Crystal & Symmetry & Case & Theory & Remark & Result & lab value \\
\hline
Na$_2$MoOF$_5$ & I4mm & - & BEEF-vdW & - & formation energy -2.61 eV per atom & - \\
MgHg3ZnTe5 & R3m & - & r2SCAN & - & formation energy -0.43 eV per atom & - \\
SnPbGe$_3$Si$_3$ & Pm & -2% equibiaxial strain in (001) & r2SCAN & without LO-TO splitting & highest zone-center phonon 406 cm⁻¹ & - \\
cobalt aluminum germanide (Co$_2$AlGe) & P4/mmm & lattice parameters set to Co$_2$AlSi values & SevenNet-0 (machine-learned potential) & without LO-TO splitting & highest zone-center phonon 335 cm⁻¹ & - \\
Cs$_2$SnCl$_2$I$_2$ & I4/mmm & +1.6% equibiaxial strain in (100) & LDA & - & volume 39.6 Å³ per atom & - \\
Li-Be-Bi compound LiBeBi & P6$_3$mc & - & PBEsol & doubtful: two programs disagree under PBEsol & mean lattice thermal conductivity at 300 K 6.983 W/(m K); lattice thermal conductivity along the c axis at 300 K 9.550 W/(m K); mean lattice thermal conductivity at 300 K with a single isotope of each element 7.001 W/(m K) & - \\
PtNO2F6 & Cmmm & - & rVV10 & - & lowest optical phonon at the zone centre (negative if imaginary) -25.89 cm⁻¹ & - \\
Mo4Al3Pt & Fmm2 & - & HSE06 & - & theoretical band gap 0.00 eV & - \\
Ni$_5$SiAs & P4/mmm & - & MACE-MPA-0 (machine-learned potential) & - & volume 11.9 Å³ per atom & - \\
strontium zinc antimonide (SrZnSb) & P6$_3$/mmc & - & r2SCAN+rVV10 & - & formation energy -0.68 eV per atom & - \\
orthorhombic bismuth metasilicate & Cmc2$_1$ & - & r2SCAN & - & lattice constant a 15.24 Å; lattice constant b 5.490 Å; lattice constant c 5.340 Å; density 7.822 g/cm³; mean distance to the nearest neighbour 1.892 Å; shortest distance from Si to its first shell of neighbours 1.610 Å & a = 15.19, c = 5.314 Å (on the paper's own axes) \\
ScRuGa & Imma & - & LDA & - & theoretical band gap 0.00 eV & - \\